K3BO3 (space group P6_3/m), fixed Tl3BO3 cell
functional: r2SCAN+D3(BJ)-ATM
average high-frequency dielectric constant: 2.139
directionally averaged long-wavelength refractive index: 1.462

Mg2Au4Se3S5 (space group P1)
functional: PET-OMat-S (machine-learned potential)
compression modulus: 53 GPa

Ti2Mn2AlGa3 (space group I4mm)
functional: MACE-MPA-0 (machine-learned potential)
compression modulus: 117 GPa

ScInN2 (space group I41/amd)
functional: MGGAC
electron effective mass m*: 0.23 m_0

1T-Sc2CCl2 (space group P-3m1)
functional: HSE06+D3(BJ)
remark: without LO-TO splitting
top zone-centre optical mode: 631 1/cm

In2TiAlSb2P2 (space group P1)
functional: r2SCAN
DOS within ~0.2 eV of EF: 0.140 states/eV per atom
spin polarization around the Fermi energy: 99.88 %
maximum spin magnetic moment on a single atom: 0.831 μ_B

LuAlCl6 (space group C2)
functional: rVV10
compression modulus: 19 GPa

ZrTiPt2Si2 (space group P-4m2)
functional: PBEsol
remark: doubtful
average high-frequency dielectric constant: 17.26
directionally averaged long-wavelength refractive index: 4.155

CuCNS (space group P6_3mc), under biaxial strain of +0.5% in the (10-10) plane
functional: LDA
theoretical smallest direct gap: 2.124 eV
measured: CuCNS (rhombohedral beta-CuCNS, R3m): smallest direct gap 3.84 eV (film, UV-vis absorption)

CuAl3P2Se2 (space group P-4m2)
functional: PBEsol
formation energy from the elements: -0.58 eV per atom

KCaCoH6 (space group F-43m)
functional: evGW0@r2SCAN
theoretical smallest direct gap: 3.991 eV

Ge2SSe2Te (space group P3m1)
functional: HSE06
DOS within ~0.2 eV of EF: 0.358 states/eV per atom